Formula	Space group	System	Theory	Remark	Result	measured
Ag5CdSn2	No. 25	ε = +2% along [100], all other strain components zero	DFT (PBEsol)	-	DOS near EF (about ±0.2 eV) 0.268 states/eV per atom; ΔE vs. the undeformed cell 2.928 meV/atom; stress along the uniaxial loading direction (positive for tension) 2.312 GPa	-
Ta4Ag	No. 139	-	EAM (force field)	-	polycrystalline shear modulus in the Voigt-Reuss-Hill approximation 59.35 GPa; VRH Young's modulus 160.0 GPa; C11 228.0 GPa; C12 150.6 GPa; C13 151.8 GPa; C33 216.5 GPa	-
Sr2HfSnO6	No. 123	-	HSE06@PBE	-	calculated band-gap energy 5.00 eV	-
pre-perovskite PbTiO3	I4/m	+2.25% biaxial strain in the (001) plane, other dimensions held	PET-MAD-S 1.6 (machine-learned potential)	-	ΔE vs. the undeformed cell 5.052 meV/atom; direction-averaged in-plane stress σip (positive for tension) 2.266 GPa	-
TaNb3Mo2C3	No. 156	-	r2SCAN meta-GGA	-	volumetric mass density 9.394 g/cm^3; mean NN distance 2.160 Å; unit cell dimension a 3.109 Å; c 14.52 Å; Ta-site bond length averaged over the 3 nearest neighbours 2.177 Å	-
Au2CuSn3	R-3c	at 4.5 GPa	DFT (PBEsol)	-	unit cell dimension a 7.317 Å; c 15.78 Å; volumetric mass density 11.08 g/cm^3; mean NN distance 2.650 Å; shortest Cu–neighbor distance in the first coordination shell 2.570 Å; longest Cu–X distance (X = first-shell neighbor) 2.757 Å	-
TiTaNbN3	Imm2	+2.4% biaxial strain in the (010) plane	r2SCAN meta-GGA	-	mean atomic volume 10.7 Å3/atom	-
BaTiO2S	No. 6	ε = -2.4% along [010], all other strain components zero	GW (G₀W₀@PBEsol)	-	calculated lowest direct band-gap energy E_dir 3.452 eV	-
In2Ga3AlP6	No. 8	uniaxial strain ε = -3% along [010]	PET-OMAD-S (machine-learned potential)	-	ΔE vs. the undeformed cell 6.675 meV/atom; stress along the uniaxial loading direction (positive for tension) -3.289 GPa	-
Na3ScF6	No. 14	(001) biaxial strain, ε = -1%	PW91	-	calculated lowest direct band-gap energy E_dir 7.182 eV	-
Ge2CO6	No. 5	in the unit cell of Si2CO6	DFT (PBEsol)	-	mean NN distance 1.536 Å; Ge-site bond length averaged over the 4 nearest neighbours 1.749 Å	-
Ga2InN3	No. 164	-	DFT-LDA	-	mean atomic volume 10.3 Å3/atom	-
NaNO3	No. 160	in the unit cell of AgNO3	r2SCAN meta-GGA	-	mean NN distance 1.503 Å; Na-site bond length averaged over the 9 nearest neighbours 2.627 Å	-
A15 Nb3Sb	-	(001) biaxial strain, ε = -3.6%	AM05	-	ΔE vs. the undeformed cell 64.39 meV/atom; direction-averaged in-plane stress σip (positive for tension) -16.72 GPa	-
GaInAsSb	C2/m	at 6 GPa	DFT (PBE)	-	mean atomic volume 22.2 Å3/atom	-
BiSb3Se2Te4	No. 160	-	PET-OMat-S+D3(BJ) (machine-learned potential)	-	wavenumber of the lowest-lying optical phonon at the Brillouin zone centre (negative if imaginary) 20.89 cm-1	-
CSi3	No. 156	(0001) biaxial strain, ε = +0.5%	r2SCAN meta-GGA	-	calculated band-gap energy 0.00 eV	-
ordered TaSi0.5Ge1.5	No. 38	-	DFT (PBE)	-	DOS near EF (about ±0.2 eV) 0.286 states/eV per atom	-
LiFeBiNbO6	No. 6	-	WC	-	net magnetization 0.50 μ_B/atom	-
In2AlN3	Cmc21	-2% uniaxial strain along [010]	RPBE	-	ΔE vs. the undeformed cell 3.209 meV/atom; stress along the uniaxial loading direction (positive for tension) -3.518 GPa	-
Na2O	No. 224	in the unit cell of Ag2O	r2SCAN meta-GGA	-	calculated band-gap energy 1.18 eV	-
Ta2O5	No. 12	relaxed from C2/m	revPBE	doubtful: it includes the strain energy of another functional's geometry	heat of formation -2.60 eV per atom	Ta2O5 (phase not stated): formation enthalpy -3.094 eV/atom (298 K)
ordered Sn1.5Ge0.5C	No. 186	-	optB88-vdW	-	DOS near EF (about ±0.4 eV) 0.216 states/eV per atom	-
HfTa3O8	No. 47	-	DFT (PBEsol)	-	heat of formation -2.82 eV per atom	-
Ba2ZnBi2	No. 72	(010) biaxial strain, ε = -3%	HSE06@PBE	doubtful: the step to a band edge, which was taken from another method's bands, may not hold here	calculated lowest direct band-gap energy E_dir 0.676 eV	-
WHf3Se2Te6	No. 156	-	DFT-LDA	-	DOS near EF (about ±0.4 eV) 0.446 states/eV per atom	-
wurtzite InSb	P63mc	-2% biaxial strain in the (0001) plane	r2SCAN meta-GGA	without LO-TO splitting	maximum zone-center phonon frequency (no LO-TO splitting) 184 cm-1	unstrained InSb (zinc blende, F-43m): highest zone-centre phonon 180 cm⁻¹ (Raman spectroscopy)
AgNaCl2	No. 166	-	DFT (PBEsol)	-	volumetric mass density 3.975 g/cm^3; mean NN distance 2.748 Å; unit cell dimension a 3.959 Å; c 18.63 Å; Na-site bond length averaged over the 6 nearest neighbours 2.794 Å	-
TiHf2NbC4	C2/m	+1.6% biaxial strain in the (100) plane	r2SCAN meta-GGA	-	mean atomic volume 11.9 Å3/atom	-
TaWCN	No. 156	-	r2SCAN meta-GGA	-	DOS near EF (about ±0.4 eV) 0.274 states/eV per atom	-
SnZrTi2O8	No. 25	-	DFT (PBEsol)	-	heat of formation -2.79 eV per atom	-
InGa5P6	No. 146	-	DFT (PBEsol)	-	conduction-band effective mass 0.16 m0	-